- Pb2HfZrO6 (P4/mmm): GGA-PBE heat of formation -2.51 eV atom⁻¹
- Ta3VTe8 (P3m1, no. 156): GGA-PBE electronic density of states near the Fermi level (within about 0.4 eV) 0.652 states/eV per atom, spin polarisation near the Fermi level -5.03 %, largest local spin magnetic moment μ_spin 1.144 μB
- 1T-platinum ditelluride: LDA volume per atom 23.8 Å3/atom [experiment: volume 24.43 Å³/atom (diffraction)]
- 2H-silver gallium oxide: SCAN (remark: doubtful: it includes the strain energy of another functional's geometry) total-energy difference E − E_I-42d -113.8 meV per atom
- Mg2Pb2SSeTe2 (P4mm, no. 99): rev-vdW-DF2 calculated density 6.168 g/cm3, average nearest-neighbor distance 2.843 angstrom, lattice constant a 4.310 angstrom, length of lattice vector c 12.02 angstrom, avg. 1NN shell distance (Pb site) 3.000 angstrom
- WMoSTe3 (Imm2): r²SCAN theoretical smallest direct gap 0.444 eV
- NbRuCoAl (P4mm), -1% uniaxial strain along [001]: SevenNet-0 (machine-learned potential) (remark: doubtful: it relaxed to a cell whose proportions differ from the given one's by over 8%; without LO-TO splitting) highest-frequency Γ mode without LO–TO splitting 317 1/cm
- NaLiS2 (P63/mmc, no. 194), -1.6% uniaxial strain parallel to [1-100]: SCAN theoretical E_g 1.23 eV